Computed values

quartz (silica) [P3₂21] / Vashishta (force field) / V/N 13 Å³ per atom [expt.: volume = 12.56 Å³/atom (diffraction)]